Computed values

Crystal & Space group & System & Method & Remark & Result & experimental value \\
\hline
NbTiN$_{2}$ & P$\bar{6}$m2 & - & DFT (PBEsol) & - & N(E) within ~0.2 eV of E$_{F}$ 0.609 states/eV per atom; average electron speed at the Fermi level 2.445 10⁵ m/s; polarization-averaged intraband plasma energy 3.484 eV; basal-plane Drude plasma energy ħω_p 3.817 eV; c-axis unscreened plasma energy 2.697 eV; direction-averaged resistivity scaling figure of merit (ρ$_{0λ}$) 12.16 10⁻¹⁶ Ω m² & Ti0.5Nb0.5N (alloy, Fm-3m): plasma energy = 8.67 eV (film, ellipsometry) \\
CuIr & P$\bar{6}$m2 & - & DFT (PBEsol) & - & N(E) within ~0.2 eV of E$_{F}$ 1.169 states/eV per atom; average electron speed at the Fermi level 3.023 10⁵ m/s & - \\
PdPtFeMn & P4mm & - & DFT-LDA & not the ground state & N(E) within ~0.2 eV of E$_{F}$ 1.214 states/eV per atom; average electron speed at the Fermi level 2.398 10⁵ m/s; spin polarization ratio near the Fermi energy -74.43 %; maximum atom-resolved spin moment 3.731 μB & - \\
W2MoN3 & Amm2 & +2% biaxial strain in the (001) plane, other dimensions held & WC & - & N(E) within ~0.2 eV of E$_{F}$ 0.558 states/eV per atom & - \\
TiZrHf$_{2}$Si$_{4}$ & Pm & +1.6% biaxial strain in (010), no Poisson relaxation & revPBE & - & N(E) within ~0.2 eV of E$_{F}$ 0.281 states/eV per atom & - \\
L11 NiCu & R-3m & -1% biaxial strain in the (0001) plane & DFT (PBEsol) & doubtful & N(E) within ~0.2 eV of E$_{F}$ 0.812 states/eV per atom & - \\
Pt$_{5}$Y & P6/mmm & in the unit cell of YRh$_{5}$ & WC & doubtful & N(E) within ~0.2 eV of E$_{F}$ 0.575 states/eV per atom & - \\
NiRu & P4/mmm & sheared by +1.5% between the [001] and [100] axes & WC & - & N(E) within ~0.2 eV of E$_{F}$ 1.377 states/eV per atom; average electron speed at the Fermi level 3.697 10⁵ m/s; strain energy per atom 1.608 meV/atom; τ 2.863 GPa & - \\
HgHf$_{2}$ & I4/mmm & - & AM05 & - & N(E) within ~0.2 eV of E$_{F}$ 0.760 states/eV per atom; average electron speed at the Fermi level 3.844 10⁵ m/s & - \\
Ru$_{6}$NbTa & P4/mmm & -1.5% uniaxial strain parallel to [100] & SCAN & - & N(E) within ~0.2 eV of E$_{F}$ 1.114 states/eV per atom & - \\
NiPdSi & P$\bar{6}$2m & +3% uniaxial strain parallel to [0001] & DFT (PBEsol) & - & N(E) within ~0.2 eV of E$_{F}$ 0.259 states/eV per atom; uniaxial stress (tension positive) 2.204 GPa & - \\
rock-salt AlAs & Fm-3m & - & r2SCAN meta-GGA & - & N(E) within ~0.2 eV of E$_{F}$ 0.353 states/eV per atom; average electron speed at the Fermi level 7.337 10⁵ m/s; ΔE relative to the ZB phase 368.8 meV/atom & - \\
FeTiLa$_{2}$O$_{6}$ & Fm$\bar{3}$m & - & DFT (PBE) & - & N(E) within ~0.2 eV of E$_{F}$ 0.274 states/eV per atom; spin polarization ratio near the Fermi energy -99.95 %; maximum atom-resolved spin moment 3.588 μB & - \\
famatinite Cu$_{3}$SbS$_{4}$ & I$\bar{4}$2m & (001)-plane biaxial strain: -0.75% & r2SCAN meta-GGA & doubtful & N(E) within ~0.2 eV of E$_{F}$ 0.126 states/eV per atom & - \\
VRuSi & F-43m & - & PW91 & - & N(E) within ~0.2 eV of E$_{F}$ 1.492 states/eV per atom; average electron speed at the Fermi level 2.298 10⁵ m/s & - \\
PtZrSi$_{4}$ & Amm2 & at a pressure of 6 GPa & DFT (PBEsol) & - & N(E) within ~0.2 eV of E$_{F}$ 0.453 states/eV per atom & - \\
CoNi3GeSi3 & Pm & - & DFT (PBE) & doubtful: the average over energy may be far from the value at the Fermi level itself, and can even change the other way & N(E) within ~0.2 eV of E$_{F}$ 0.284 states/eV per atom & - \\
molybdenum (Mo) & Im$\bar{3}$m & at a pressure of 12 GPa & r2SCAN meta-GGA & - & N(E) within ~0.2 eV of E$_{F}$ 0.566 states/eV per atom; average electron speed at the Fermi level 8.571 10⁵ m/s & - \\
IrRu$_{2}$ & C2/c & - & DFT (PBE) & - & N(E) within ~0.2 eV of E$_{F}$ 0.771 states/eV per atom & - \\
Zn$_{3}$LiB & P6/mmm & - & DFT (PBE) & doubtful & N(E) within ~0.2 eV of E$_{F}$ 0.243 states/eV per atom & - \\
HgCaCl$_{3}$ & R3c & - & r2SCAN meta-GGA & - & N(E) within ~0.2 eV of E$_{F}$ 0.611 states/eV per atom & - \\
NaGaSSe & - & sheet, on the lattice of InGaSSe & DFT (PBE) & - & N(E) within ~0.2 eV of E$_{F}$ 1.422 states/eV per atom & - \\
Li & Im-3m & - & DFT (PBE) & - & N(E) within ~0.2 eV of E$_{F}$ 0.481 states/eV per atom; average electron speed at the Fermi level 8.348 10⁵ m/s; polarization-averaged intraband plasma energy 6.720 eV; direction-averaged resistivity scaling figure of merit (ρ$_{0λ}$) 9.385 10⁻¹⁶ Ω m² & plasma energy = 6.4 eV (Drude fit to optical data) \\
Sn$_{8}$CuAu & C222 & sheared by +1.5% between the [100] and [001] axes & SCAN & doubtful & N(E) within ~0.2 eV of E$_{F}$ 0.421 states/eV per atom & - \\